DFT results

When Mn (manganese) (space group Im-3m) is calculated with r2SCAN (remark: not the ground state), the near-Fermi-level density of states (DOS, window half-width ≈ 0.2 eV) is 1.862 states/eV per atom, the ⟨vF⟩ is 2.456 10⁵ m/s, the spin polarisation of the electronic states near the Fermi level is 76.56 % and the highest spin moment of any atom is 1.176 Bohr magnetons. In experiments on Mn (I-43m), the ordered moment is 1.7 μB (for Mn).

We ran PET-MAD-S 1.6 (machine-learned potential) on In4GaSb2As3 (space group R3m) and found that its C44 is 22.27 GPa.

When LiBeSb (space group P63mc) is calculated with PET-OMAD-S (machine-learned potential), the formation energy per atom is -0.28 eV/atom.

We ran r2SCAN on SnGe2S3 (space group Cm) (remark: doubtful: it includes the strain energy of another functional's geometry) and found that its formation energy per atom is -0.28 eV/atom.